Calculated properties

Q: What does r²SCAN give for FeNi4Zn3 (P4/mmm, no. 123)?
A: The mean energy of a set of vacancies is 1.18 eV.

Q: What does r²SCAN+D4 give for ordered Bi2Te2.5S0.5 (Cm, no. 8)?
A: The shear modulus is 17 GPa and the Young's modulus is 41 GPa.

Q: What does r²SCAN+U give for Y7ScMo8F48 (R-3, no. 148) (remark: the magnetic order is undecided)?
A: The magnetic moment is 0.00 μB per atom.

Task: estimate the r²SCAN+D3 result for SbSe2 (C2/m, no. 12) (orbitals: Sb Se).
Answer: calculated excess of a free layer's least direct gap over its band gap 0.49 eV, depth of a free layer's highest filled level below the vacuum's 5.24 eV, step in the vacuum level across a free layer 0.00 eV, calculated excess of a free layer's band gap over the crystal's 0.44 eV and net moment of a free layer 0 μB per nm²

Q: What does RPBE give for the (101) surface of Ag2In2SeS3 (C2) (remark: relaxed again to a volume 9% larger than its try's)?
A: The adsorption energy of H by RPBE is 0.22 eV.

Q: What does r²SCAN, against HSE06's band edges give for substitutional P on the O site (PO) in MgO2 (Pa-3, no. 205)?
A: The defect's acceptor level, above the valence-band top is 2.17 eV, the defect's deepest level, from the nearer band edge is 2.17 eV, the peak of the defect's emission is 2.94 eV and the defect's classical barrier to capture is 1.75 eV.

Q: What does DD-RSH-CAM with spin-orbit coupling give for 3R beta-CuSCN (R3m, no. 160)?
A: The calculated band gap is 4.67 eV.
Experiment gives it an optical gap of 3.6 eV (β, p-type, absorption edge at 345 nm, diffuse reflectance).

Task: estimate the r²SCAN result for TaNi3Ir4 (I4/mmm, no. 139).
Answer: largest atomic moment 0.60 μB, magnetisation 0.14 T and size of the spin polarisation at Fermi level 20 %

Q: What does r²SCAN+rVV10 give for the (0 2 1) surface of WNi3 (Pmmn, no. 59) (spin-restricted)?
A: The surface energy is 3.08 J/m².

Task: estimate the r²SCAN result for GdMgGa (P-62m, no. 189).
Answer: volume 23.0 Å³ per atom

Task: estimate the r²SCAN, against HSE06's band edges result for substitutional Bi on the Sn site (BiSn) in ordered Sn0.25Ge0.75O2 (Immm, no. 71).
Answer: defect's donor level, below the conduction-band bottom 1.00 eV and defect's deepest level, from the nearer band edge 1.00 eV

Q: What does a search for hops corrected in HSE06 (with a learned potential, which alone relaxed some or all structures) give for Sm6NpO12 (R-3, no. 148)?
A: The migration barrier for interstitial Cu along the easiest path, by HSE06 is 1.435 eV.

Q: What does r²SCAN give for CaMgNi4 (F-43m)?
A: The bulk modulus is 117 GPa.

Q: What does r²SCAN+rVV10 give for L10 PtZn (P4/mmm, no. 123)?
A: The volume is 14.0 Å³ per atom.
As measured, it has a volume of 14.40 Å³/atom (diffraction).

Task: estimate the r²SCANh result for NaAg7Ga8Se8S8 (P1, no. 1).
Answer: calculated band gap with spin-orbit coupling 1.97 eV, density 4.97 g/cm³ and energy above competing phases 9 meV/atom

Task: estimate the GGA-PBEsol result for Ga2BiSb (I-42d, no. 122).
Answer: volume 30.1 Å³ per atom